Computed values

r2SCAN+U+rVV10 predicts that GeMoO2(PO4) (P21/c) has a maximum on-site magnetic moment of 1.63 μ_B, a saturation magnetic polarisation J_s of 0.00 T and an energetic preference for ferromagnetism over the lowest-lying alternative ordering of -64 meV per magnetic atom.
r2SCAN gives Ti9V9Zn17Ga37 (Immm) a maximum on-site magnetic moment of 1.88 μ_B, a saturation magnetic polarisation J_s of 0.00 T, a Fermi-level spin polarization magnitude of 0.00 % and an energetic preference for ferromagnetism over the lowest-lying alternative ordering of -59 meV per magnetic atom.
r2SCAN+rVV10 gives VSbO3 (Pnma) a maximum on-site magnetic moment of 1.57 μ_B, a saturation magnetic polarisation J_s of 0.40 T and an energetic preference for ferromagnetism over the lowest-lying alternative ordering of 7 meV per magnetic atom.
r2SCAN predicts that NiRh2O6 (P4_2/mnm) has a maximum on-site magnetic moment of 0.87 μ_B, a saturation magnetic polarisation J_s of 0.27 T, a Fermi-level spin polarization magnitude of 64 % and an energetic preference for ferromagnetism over the lowest-lying alternative ordering of 5 meV per magnetic atom.
HSE06 predicts that Fe2SiO4 (Pnma) has a maximum on-site magnetic moment of 3.49 μ_B, a saturation magnetic polarisation J_s of 0.00 T and an energetic preference for ferromagnetism over the lowest-lying alternative ordering of -16 meV per magnetic atom. Experimentally, Fe2SiO4 (Pnma) has an ordered moment of 3.88 μB (fayalite, for Fe, 10 K, M1 site, canted, neutron diffraction).
r2SCAN+rVV10 gives Li12Ag12Cu10Se3I32 (P2) (remark: the magnetic order is undecided) a maximum on-site magnetic moment of 0.12 μ_B, a saturation magnetic polarisation J_s of 0.01 T, a Fermi-level spin polarization magnitude of 18 % and an energetic preference for ferromagnetism over the lowest-lying alternative ordering of 2 meV per magnetic atom.
r2SCAN+rVV10 gives Ti3Sn4OsO16 (Pmmm) a maximum on-site magnetic moment of 0.94 μ_B, a saturation magnetic polarisation J_s of 0.00 T and an energetic preference for ferromagnetism over the lowest-lying alternative ordering of -84 meV per magnetic atom.
r2SCAN+rVV10 predicts that Mn3SnBi (Pnma) has a maximum on-site magnetic moment of 3.90 μ_B, a saturation magnetic polarisation J_s of 0.00 T, a Fermi-level spin polarization magnitude of 0.00 % and an energetic preference for ferromagnetism over the lowest-lying alternative ordering of -34 meV per magnetic atom.
r2SCAN gives Ca3Al (Pm-3m) a maximum on-site magnetic moment of 0.27 μ_B, a saturation magnetic polarisation J_s of 0.07 T, a Fermi-level spin polarization magnitude of 41 % and an energetic preference for ferromagnetism over the lowest-lying alternative ordering of 18.1 meV per magnetic atom.
r2SCAN gives ScZrAgGa (F-43m) a maximum on-site magnetic moment of 0.41 μ_B, a saturation magnetic polarisation J_s of 0.17 T, a Fermi-level spin polarization magnitude of 13 % and an energetic preference for ferromagnetism over the lowest-lying alternative ordering of 13 meV per magnetic atom.
r2SCAN predicts that Pb3Sb3O11 (Pn-3) has a maximum on-site magnetic moment of 0.28 μ_B, a saturation magnetic polarisation J_s of 0.00 T and an energetic preference for ferromagnetism over the lowest-lying alternative ordering of -9 meV per magnetic atom.
r2SCAN predicts that Ba2ZnGa (P2_1/m) (remark: the magnetic order is undecided) has a maximum on-site magnetic moment of 0.07 μ_B, a saturation magnetic polarisation J_s of 0.05 T and a Fermi-level spin polarization magnitude of 22 %.
r2SCAN predicts that SrCu7O12 (Im-3) has a maximum on-site magnetic moment of 0.57 μ_B, a saturation magnetic polarisation J_s of 0.00 T, a Fermi-level spin polarization magnitude of 0.00 % and an energetic preference for ferromagnetism over the lowest-lying alternative ordering of -31 meV per magnetic atom.
r2SCAN predicts that Co4Sc3GaCr4O16 (P2) has a maximum on-site magnetic moment of 2.42 μ_B, a saturation magnetic polarisation J_s of 0.00 T and an energetic preference for ferromagnetism over the lowest-lying alternative ordering of -65 meV per magnetic atom.
r2SCAN predicts that Y2OsO6 (P4_2/mnm) (remark: the magnetic order is undecided) has a maximum on-site magnetic moment of 0.92 μ_B, a saturation magnetic polarisation J_s of 0.19 T and an energetic preference for ferromagnetism over the lowest-lying alternative ordering of 0.0 meV per magnetic atom.
PBEsol predicts that Mn2InN (P63/mmc) has a maximum on-site magnetic moment of 1.48 μ_B, a saturation magnetic polarisation J_s of 0.00 T, a Fermi-level spin polarization magnitude of 0.00 % and an energetic preference for ferromagnetism over the lowest-lying alternative ordering of -124 meV per magnetic atom.
r2SCAN predicts that 6H-BaRuO3 (P63/mmc) has a maximum on-site magnetic moment of 1.15 μ_B, a saturation magnetic polarisation J_s of 0.35 T, a Fermi-level spin polarization magnitude of 100 % and an energetic preference for ferromagnetism over the lowest-lying alternative ordering of 15 meV per magnetic atom. Experimentally, BaRuO3 (3C cubic perovskite, Pm-3m) has a saturation moment per atom of 0.16 μB.
r2SCAN gives LiCo4O8 (F-43m) a maximum on-site magnetic moment of 0.49 μ_B, a saturation magnetic polarisation J_s of 0.28 T, a Fermi-level spin polarization magnitude of 100 % and an energetic preference for ferromagnetism over the lowest-lying alternative ordering of 17.2 meV per magnetic atom.
r2SCAN predicts that Ti3AgAu2Al3 (Cmcm) has a maximum on-site magnetic moment of 0.83 μ_B, a saturation magnetic polarisation J_s of 0.05 T and a Fermi-level spin polarization magnitude of 6 %.
r2SCAN gives Na2Mg2NiGa4Al18Ti2O41 (R3m) a maximum on-site magnetic moment of 1.62 μ_B, a saturation magnetic polarisation J_s of 0.00 T and an energetic preference for ferromagnetism over the lowest-lying alternative ordering of -3 meV per magnetic atom.
r2SCAN gives GdMgAlO4 (P2_1/c) (remark: the magnetic order is undecided) a maximum on-site magnetic moment of 6.87 μ_B, a saturation magnetic polarisation J_s of 0.00 T and an energetic preference for ferromagnetism over the lowest-lying alternative ordering of 0.0 meV per magnetic atom.
r2SCAN+U+rVV10 predicts that NiVTcO7 (R-3) has a maximum on-site magnetic moment of 1.68 μ_B, a saturation magnetic polarisation J_s of 0.00 T and an energetic preference for ferromagnetism over the lowest-lying alternative ordering of -1 meV per magnetic atom.
r2SCAN gives CrRh2 (P63/mmc) a maximum on-site magnetic moment of 2.48 μ_B, a saturation magnetic polarisation J_s of 0.00 T, a Fermi-level spin polarization magnitude of 0.00 % and an energetic preference for ferromagnetism over the lowest-lying alternative ordering of -348 meV per magnetic atom.
r2SCAN gives NaCu6Rh9O18 (C2/m) (remark: the magnetic order is undecided) a maximum on-site magnetic moment of 0.16 μ_B, a saturation magnetic polarisation J_s of 0.00 T, a Fermi-level spin polarization magnitude of 0.00 % and an energetic preference for ferromagnetism over the lowest-lying alternative ordering of -1 meV per magnetic atom.